Compound & Space group & Case & Functional & Remark & Result & experimental value \\
\hline
orthorhombic CuVSSe & Pmm2 & +1% biaxial strain in the (001) plane & AM05 & - & density of states within about 0.2 eV of the Fermi level 0.438 states/eV per atom; mean Fermi velocity 2.492 10⁵ m/s; spin polarisation near the Fermi level 99.90 %; largest spin moment on one atom 1.893 μB & - \\
hexagonal PdIn & P-6m2 & - & PBEsol & - & density of states within about 0.2 eV of the Fermi level 0.424 states/eV per atom; mean Fermi velocity 7.637 10⁵ m/s & - \\
CsCl-type AgLi & Pm-3m & - & LDA & - & density of states within about 0.2 eV of the Fermi level 0.297 states/eV per atom; mean Fermi velocity 9.046 10⁵ m/s & - \\
B20 NiSi & P213 & +2% biaxial strain in the (001) plane, other dimensions held & LDA & - & density of states within about 0.2 eV of the Fermi level 0.336 states/eV per atom; energy relative to the unstrained cell 11.04 meV/atom; mean in-plane stress, positive in tension 7.839 GPa & - \\
cubic Pd & Fm-3m & -1% biaxial strain in the (110) plane & PBE & - & density of states within about 0.2 eV of the Fermi level 2.224 states/eV per atom; mean Fermi velocity 2.775 10⁵ m/s; mean in-plane stress, positive in tension -2.264 GPa & - \\
tetragonal PbTi2NbO6 & P4/mmm & - & PBEsol & - & density of states within about 0.2 eV of the Fermi level 0.868 states/eV per atom; largest spin moment on one atom 0.001 μB & - \\
PdPtSi2 & Pmc21 & - & PBE & - & density of states within about 0.2 eV of the Fermi level 0.255 states/eV per atom & - \\
orthorhombic TiCuAl2 & Cmmm & on the lattice of TiTaAl2 & PBEsol & - & density of states within about 0.2 eV of the Fermi level 0.746 states/eV per atom; mean Fermi velocity 3.574 10⁵ m/s; largest spin moment on one atom 0.000 μB; Drude plasma energy (mean over directions) 4.684 eV; resistivity times mean free path, ρλ (mean over directions) 10.68 10⁻¹⁶ Ω m² & - \\
hexagonal LaFeNi4 & P-6m2 & - & PBEsol & - & density of states within about 0.2 eV of the Fermi level 1.020 states/eV per atom; spin polarisation near the Fermi level -56.97 %; largest spin moment on one atom 2.529 μB & LaFeNi4 (alloy, P6/mmm): ordered moment = 2.11 μB (for Fe, 20 K, neutron powder diffraction) \\
TlCN2 & P63/mmc & - & optB88-vdW & doubtful & density of states within about 0.2 eV of the Fermi level 0.233 states/eV per atom & - \\
Hf2CoPtSi4 & Pm & - & r²SCAN & - & density of states within about 0.2 eV of the Fermi level 0.373 states/eV per atom & - \\
tetragonal ScSr2VO6 & P4/mmm & at 6 GPa & PBE & - & density of states within about 0.2 eV of the Fermi level 0.126 states/eV per atom & - \\
MoReSe4 & - & sheet, -1% biaxial strain in its plane & WC & - & density of states within about 0.2 eV of the Fermi level 0.384 states/eV per atom & - \\
rock-salt CrN & - & - & PBE & not the ground state & density of states within about 0.2 eV of the Fermi level 1.159 states/eV per atom; mean Fermi velocity 2.149 10⁵ m/s; spin polarisation near the Fermi level 71.50 %; shear modulus (Hill average) 103.4 GPa; Young's modulus (Hill average) 264.4 GPa; elastic constant C11 371.8 GPa & Young's modulus = 400 GPa (298 K); CrN (Fm-3m): C11 = 540 GPa (film, X-ray diffraction strain analysis of a polycrystalline coating) \\
trigonal HfZrBr3Cl3 & P31m & at 1 GPa & PBE+D3(BJ) & doubtful: the average over energy may be far from the value at the Fermi level itself, and can even change the other way & density of states within about 0.2 eV of the Fermi level 0.304 states/eV per atom & - \\
cubic Ti & Im-3m & - & LDA & - & density of states within about 0.2 eV of the Fermi level 2.019 states/eV per atom; mean Fermi velocity 3.231 10⁵ m/s & - \\
rhombohedral Zr4VN5 & R-3m & - & PBEsol & - & density of states within about 0.2 eV of the Fermi level 0.451 states/eV per atom & - \\
tetragonal TiNiSi2 & P4/mmm & +2.4% uniaxial strain along [001], other dimensions held & PBE & - & density of states within about 0.2 eV of the Fermi level 0.520 states/eV per atom; mean Fermi velocity 4.056 10⁵ m/s; energy relative to the unstrained cell 5.758 meV/atom; uniaxial stress, positive in tension 5.766 GPa & - \\
tetragonal SrNi2As2 & I4/mmm & +2% biaxial strain in the (001) plane & PBE & - & density of states within about 0.2 eV of the Fermi level 0.560 states/eV per atom; energy relative to the unstrained cell 3.637 meV/atom; mean in-plane stress, positive in tension 2.000 GPa & - \\
hexagonal VN & P63/mmc & +1% biaxial strain in the (0001) plane, other dimensions held & RPBE & - & density of states within about 0.2 eV of the Fermi level 0.396 states/eV per atom; mean Fermi velocity 2.804 10⁵ m/s & - \\
orthorhombic SrYCo4C4 & F222 & on the lattice of SrYIr4C4 & revPBE & - & density of states within about 0.2 eV of the Fermi level 0.858 states/eV per atom & - \\
hexagonal Sc4CdPb & P-6m2 & +3% uniaxial strain along [1-100], other dimensions held & LDA & - & density of states within about 0.2 eV of the Fermi level 1.393 states/eV per atom & - \\
Ag5NiSn2 & Pmm2 & - & PBE & - & density of states within about 0.2 eV of the Fermi level 0.343 states/eV per atom & - \\
Hf3S2Se3Te & P3m1 & -1.2% biaxial strain in the (0001) plane & PBE+SOC & - & density of states within about 0.2 eV of the Fermi level 0.158 states/eV per atom & - \\
MoReS3Se & - & ultrathin sheet & r²SCAN & - & density of states within about 0.2 eV of the Fermi level 0.572 states/eV per atom & - \\
WCrB8 & C2/m & +1.6% biaxial strain in the (010) plane & WC & - & density of states within about 0.2 eV of the Fermi level 0.106 states/eV per atom & - \\
rock-salt TiN & Fm-3m & - & PBE & - & density of states within about 0.2 eV of the Fermi level 0.423 states/eV per atom; mean Fermi velocity 7.045 10⁵ m/s; shear modulus (Hill average) 186.2 GPa; Young's modulus (Hill average) 457.1 GPa; elastic constant C11 582.0 GPa; elastic constant C12 128.8 GPa & shear modulus = 176.2 GPa, Young's modulus = 450 GPa (298 K), C11 = 625 GPa (cubic), C12 = 171 GPa (cubic) \\
TaS2 & - & sheet, +1% biaxial strain in its plane & LDA+SOC & - & density of states within about 0.2 eV of the Fermi level 0.721 states/eV per atom & - \\
orthorhombic InBNP & Pmm2 & - & r²SCAN & - & density of states within about 0.2 eV of the Fermi level 0.219 states/eV per atom & - \\
rhombohedral TaZrCN & R3m & - & rVV10 & - & density of states within about 0.2 eV of the Fermi level 0.297 states/eV per atom; mean Fermi velocity 7.648 10⁵ m/s & - \\
orthorhombic ZrSnSe4 & Cmmm & at 1.5 GPa & r²SCAN & - & density of states within about 0.2 eV of the Fermi level 0.138 states/eV per atom & - \\
orthorhombic MnFe2Ni3 & Pmmm & - & r²SCAN & - & density of states within about 0.2 eV of the Fermi level 0.596 states/eV per atom; spin polarisation near the Fermi level -46.86 %; largest spin moment on one atom 3.299 μB & - \\